Calculated properties

According to SCAN, Rb2AlH5 (P4/mmm, No. 123) (in the unit cell of Cs2AlH5) has a theoretical energy gap of 2.47 eV. According to BEEF-vdW, Mo2InSn3 (Fmm2, No. 42) has a theoretical energy gap of 0.00 eV. At the r2SCAN+D3(BJ)-ATM level, Sr2SnO2SeS (Cm, No. 8) shows a mean high-frequency relative permittivity of 4.962 and an orientationally averaged refractive index in the long-wavelength limit of 2.228. According to BEEF-vdW, SO3 (P21/c) has an atomic volume of 14.2 A^3/atom. In the lab, it shows a volume of 13.78 Å³/atom (diffraction). According to DFT (PBEsol), Ca2PtAuP2 (P-6m2, No. 187) (biaxial ε_∥ = +4.5%, (001) plane) has an atomic volume of 21.1 A^3/atom. According to mTASK, RbKH2Cl4 (I422, No. 97) has a theoretical direct gap E_g,dir of 9.065 eV. At the r2SCAN+D3(BJ) level, OsNO2F6 (Cmmm, No. 65) (at 6 gigapascals) (remark: without LO-TO splitting) shows a maximum zone-center phonon frequency (no LO-TO splitting) of 2465 cm⁻¹. According to hybrid DFT (HSE06), ScZnPO (P4/nmm, No. 129) (in the unit cell of YZnPO) has a theoretical energy gap of 1.26 eV. At the DFT (r2SCAN) level, Rh2O3(II)-type gallium oxide (remark: without LO-TO splitting) shows a maximum zone-center phonon frequency (no LO-TO splitting) of 736 cm⁻¹. Experimentally, Ga2O3 (beta (monoclinic), C2/m) has a highest zone-centre phonon of 766.2 cm⁻¹ (single crystal, Raman spectroscopy). According to DFT (r2SCAN), La4BiSbO4 (Cmmm) has a mean Sb–neighbor distance (20 nearest neighbors) of 3.918 angstrom. At the TPSS level, ZrTa2MoB4 (Pmm2, No. 25) shows an atomic volume of 11.5 A^3/atom. According to DFT (LDA), MgGeSe2 (P6_3mc, No. 186) has an E_form of -0.60 eV/atom. According to DFT (r2SCAN), Ta3Al2 (P4/mbm, No. 127) has an electronic density of states near the Fermi level (within about 0.2 eV) of 0.281 states/eV per atom. At the hybrid DFT (HSE06) level, CaCu2O4 (I4_1/a, No. 88) shows a theoretical energy gap of 2.27 eV. According to DFT (PBEsol), Al4N3P (P3m1, No. 156) (remark: without LO-TO splitting) has a maximum zone-center phonon frequency (no LO-TO splitting) of 750 cm⁻¹. According to rVV10, Ru2O2IBr3 (P1, No. 1) (remark: doubtful: it relaxed to a cell whose proportions differ from the given one's by over 8%) has an atomic volume of 22.1 A^3/atom. At the DFT (PBEsol) level, WMoSi2 (Imm2) shows an electronic density of states near the Fermi level (within about 0.2 eV) of 0.364 states/eV per atom, an average electron speed at the Fermi level of 4.511 10⁵ m/s, a shear modulus (VRH average) of 111.7 GPa, an E_VRH of 287.1 GPa, a direction-averaged ω_p of 3.813 eV and an orientationally averaged ρλ figure of merit of 16.34 10⁻¹⁶ Ω m². At the DFT (PBEsol) level, Ir7Cd (Fm-3m, No. 225) shows an atomic volume of 14.5 A^3/atom. At the SevenNet-0 (machine-learned potential) level, PdAu2Zn2 (R-3m, No. 166) shows a c11 of 150.9 GPa, a c12 of 121.4 GPa, a c13 of 98.61 GPa, a c33 of 117.2 GPa and a c44 of 7.35 GPa. At the MACE-MPA-0 (machine-learned potential) level, NaMnSb (P4/nmm) (remark: not the ground state) shows an E_form of -0.05 eV/atom. At the hybrid DFT (HSE06) level, HfTi2ZrN4 (P3m1, No. 156) (remark: doubtful: it includes the strain energy of another functional's geometry) shows an E_form of -1.69 eV/atom. At the DFT (PBEsol) level, K4ZnSb2 (R-3m, No. 166) shows an E_form of -0.40 eV/atom. According to r2SCAN+D3(BJ), Sn3PtS6Se2 (P3m1, No. 156) (uniaxially strained by +2.4% along [11-20], zero transverse strain) has an E_strain of 5.508 meV per atom and a uniaxial stress (tension positive) of 3.136 GPa. According to hybrid DFT (HSE06), CsInO2 (R-3m, No. 166) has a theoretical energy gap of 3.61 eV.